S2Se4Sn3 (P3m1), uniaxially strained by -0.5% along [0001] by r²SCAN+D3(BJ) (remark: without LO-TO splitting) → highest optical phonon frequency at Γ 325 cm-1
orthorhombic KNbO3, (001) plane strained biaxially by +1.2% by revTPSS → atomic volume 13.4 Å³/atom; vs lab value: unstrained KNbO3 (Amm2): volume 12.94 Å³/atom (diffraction)
LaLiO2 (R-3m) by PBEsol+D3(BJ) → atomic volume 17.4 Å³/atom
Br3Cl3CsIn2Y (P1) by GGA-PBEsol → polycrystalline transverse sound velocity 0.812 km/s, Debye temperature derived from elastic moduli 82.33 K
NbNiPd (I4mm) by PET-OMat-S (machine-learned potential) → wavenumber of the lowest-lying optical phonon at the Brillouin zone centre (negative if imaginary) 157.9 cm-1
In3BP4 (Pmm2) by PET-OMAD-S (machine-learned potential) → K0 76 GPa
PtSSi (Pca21) by r²SCAN → orientationally averaged effective hole mass (harmonic average) 0.406 mₑ
GeSi7 (Cm), -2.4% biaxial strain in the (001) plane, other dimensions held by PET-OMAD-S (machine-learned potential) (remark: without LO-TO splitting) → highest optical phonon frequency at Γ 526 cm-1
W4Se5Te3 (P3m1) by r²SCAN+rVV10+SOC → computed band-gap energy 0.35 eV
AlIn2La3 (P-3m1) by r²SCAN → ρ0λ along c 33.01 10⁻¹⁶ Ω m²
ordered Mg0.4Zn0.6S0.2Te0.8 (R3m) by PET-OMAD-S+D3(BJ) (machine-learned potential) → isotropic shear modulus μ (Hill approximation) 17.01 GPa, VRH-averaged elastic modulus E 45.71 GPa, elastic modulus C11 74.28 GPa, elastic modulus C12 33.90 GPa, elastic modulus C13 32.41 GPa, elastic modulus C33 94.13 GPa
YAuP (P-6m2) by HISS → atomic volume 19.8 Å³/atom